Computed values

AmCu$_2$LaO$_6$Sr (I4mm, No. 107) / r2SCAN / energy above hull: 56 meV/atom / cohesive energy: 5.39 eV/atom / density: 7.95 g/cm³ / formation energy with spin-orbit coupling: -2.423 eV/atom
AsSc$_4$SnTe$_2$ (P2/m, No. 10) / r2SCAN / states at the Fermi level: 0.34 per eV per atom
Y3IrPtIn3 (P-6) / r2SCAN / width of hyperbolic range: 0.00 eV / mean interband ε2 from 800 to 2500 nm: 44
Ca$_2$MgSi$_2$O$_7$ (dicalcium magnesium disilicate) (P$\bar{4}$2$_1$m, No. 113) / GW (G0W0@r2SCAN) / computed band gap: 7.71 eV [measured: optical gap = 7.0 eV (roughly, between 10 K and room temperature, from the excitation spectra of Eu²⁺)]